DFT results

rock-salt LiCl in Fm-3m, +1.6% biaxial strain in the (110) plane
functional: PBE+D2
one-third of the trace of the high-frequency dielectric tensor: 2.986
static refractive index n(0) averaged over directions: 1.728
observed: unstrained LiCl (Fm-3m): electronic permittivity 2.68, refractive index 1.662 (at 589 nm, 298 K)

CdCl2-type nickel diiodide
functional: vdW-DF2
remark: not the ground state
maximum local spin moment: 1.306 μB
observed: ordered moment 1.6 μB (for Ni, 4.2 K, neutron diffraction)

ordered CdSn$_{0.5}$Ge$_{0.5}$O$_3$ in R3
functional: MACE-MPA-0 (machine-learned potential)
lowest Γ-point phonon frequency excluding acoustic modes (imaginary reported as negative): 78.91 cm-1

Ba$_3$ZrSn$_2$O$_9$ in P4/mmm, pressure: 8 GPa
functional: HSE06@PBE
calculated E$_g$ (direct): 4.008 eV

NaFeSn$_2$O$_6$ in C2/c, ferromagnetic
functional: DFT-PBEsol
magnetization M: 0.50 μB per atom

HfTi$_2$MoSi$_4$ in Pmmm
functional: PET-OMAD-S (machine-learned potential)
lowest Γ-point phonon frequency excluding acoustic modes (imaginary reported as negative): -78.91 cm-1

ordered InSe$_{0.25}$S$_{0.75}$ in P$\bar{3}$m1, +2% biaxial (0001) strain at constant perpendicular cell length
functional: r²SCAN+D3(BJ)
direction-averaged hole mass m$_h$ (harmonic mean): 0.289 m0
E(ε) − E(0): 6.673 meV atom⁻¹
mean in-plane stress σ$_∥$ (positive = tensile): 1.937 GPa

Ga$_6$AlP$_2$As$_5$ in R3m, +2% uniaxial deformation along [0001], cell otherwise fixed
functional: DFT-r2SCAN
average electron effective mass: 0.08 m0

SrPb in Cmcm
functional: PET-OMat-S (machine-learned potential)
atomic volume: 37.6 Å^3/atom
observed: volume 35.66 Å³/atom (diffraction)

ordered HfSn$_{0.5}$Si$_{0.5}$O$_4$ in I$\bar{4}$m2, (001) plane strained biaxially by +3%
functional: DFT-PBE
E(ε) − E(0): 21.20 meV atom⁻¹
mean in-plane stress σ$_∥$ (positive = tensile): 8.734 GPa

TiO2 in Pnma
functional: GFN1-xTB (tight binding)
remark: doubtful: it relaxed to a cell whose proportions differ from the given one's by over 8%
atomic volume: 14.8 Å^3/atom
observed: TiO2 (P42/mnm): volume 10.41 Å³/atom (diffraction)

D022 Pd$_3$In, initial structure: I4/mmm, variant 2
functional: revPBE
heat of formation: -0.45 eV/atom

V$_8$RuSn$_4$Si$_2$ in I$\bar{4}$2m
functional: DFT-PBE
atomic volume: 16.0 Å^3/atom

Mn2Co4GeSb in R-3m, -2% biaxial strain in the (0001) plane
functional: DFT-PBEsol
magnetization M: 1.31 μB per atom

Ir$_{15}$Al$_4$ in P4/mmm, in the Co$_{15}$Al$_4$ lattice
functional: DFT-PBEsol
mean density of states in a window of roughly ±0.4 eV centred on E$_F$: 0.641 states/eV per atom

Ga$_3$P$_2$As in Imm2
functional: PET-OMat-S (machine-learned potential)
B$_0$: 70 GPa

Pb2ZrSnO6 in Cm, +1.2% biaxial strain in the (001) plane
functional: LAK
average electron effective mass: 0.36 m0

ordered AgGaSe$_{0.5}$S$_{1.5}$ in Cm, P1-type order, 67% pairs of dissimilar atoms
functional: DFT (LDA)
remark: doubtful: it includes the strain energy of another functional's geometry
ΔE relative to the C2 configuration: 30.10 meV atom⁻¹

La$_2$CuTiS$_6$ in Fm$\bar{3}$m
functional: MACE-MPA-0 (machine-learned potential)
remark: without LO-TO splitting
highest Γ-point phonon frequency: 423 cm-1

wurtzite AlN in P63mc, +0.8% biaxial strain in the (10-10) plane
functional: CHGNet 0.3.0+D3(BJ) (machine-learned potential)
atomic volume: 10.5 Å^3/atom
observed: unstrained AlN (P63mc): volume 10.43 Å³/atom (diffraction)

GaAlO3 in Cm, +3% uniaxial strain along [100]
functional: DFT-PBE
longest Al bond length in the first coordination shell: 2.038 Å
mean strain normal to the load axis: -0.840 %

ordered Sn$_{0.75}$Si$_{0.25}$S$_2$ in Immm
functional: DFT (LDA)
remark: doubtful: it includes the strain energy of another functional's geometry
heat of formation: -0.33 eV/atom

SnPtS$_2$Se$_2$ in P3m1
functional: MACE-MPA-0+D3(BJ) (machine-learned potential)
atomic volume: 22.2 Å^3/atom

NbP in F-43m
functional: PET-MAD-S 1.6 (machine-learned potential)
energy difference ΔE with respect to the I41md phase: 925.3 meV atom⁻¹

LiBaCl$_3$ in Pm$\bar{3}$m
functional: SevenNet-0+D3(BJ) (machine-learned potential)
G$_H$: 18.77 GPa
Young's modulus E in the Hill approximation: 48.59 GPa
C11: 68.47 GPa
C12: 24.94 GPa
C44: 17.00 GPa
Voigt-Reuss-Hill Poisson ratio ν$_{VRH}$: 0.295

BaNbIr$_6$Si$_4$ in P6/mmm
functional: DFT (LDA)
remark: doubtful: it includes the strain energy of another functional's geometry
heat of formation: -0.43 eV/atom

BaZn2Sn2 in P4/nmm, +1% biaxial strain in the (001) plane
functional: DFT-PBEsol
remark: doubtful
mean density of states in a window of roughly ±0.2 eV centred on E$_F$: 0.310 states/eV per atom

TaIrAl$_2$ in I$\bar{4}$m2, -2.4% uniaxial deformation along [110]
functional: revTPSS
DOS at the Fermi level: 0.549 states/eV per atom
mean carrier speed at the Fermi energy: 3.603 10⁵ m/s

HfGeSi$_4$Sb$_8$ in I$\bar{4}$
functional: MACE-MPA-0 (machine-learned potential)
atomic volume: 27.7 Å^3/atom

Ba3WS6 in Fm-3m
functional: DFT-PBE
heat of formation: -1.25 eV/atom

PdNiGe in P4/nmm, +3% biaxial (001) strain at constant perpendicular cell length
functional: DFT-PBEsol
calculated E$_g$: 0.00 eV

BiSb$_3$Te$_6$ in Cm
functional: PBE+D3(BJ)
atomic volume: 32.0 Å^3/atom